DFT results

When KCu3S2 (P-3m1) is calculated with r²SCAN+rVV10, the cell volume per atom is 22.3 Å^3/atom. Measurements on KCu3S2 (C2/m) find a volume of 18.23 Å³/atom (diffraction). We ran r²SCAN on Gd3InN (#221) and found that its cell volume per atom is 23.2 Å^3/atom. As measured, it has a volume of 23.00 Å³/atom (diffraction). When URuGe (#62) is calculated with r²SCAN, the cell volume per atom is 18.8 Å^3/atom. When LiBC4N4 (#215) is calculated with GGA-PBE, the cell volume per atom is 17.0 Å^3/atom.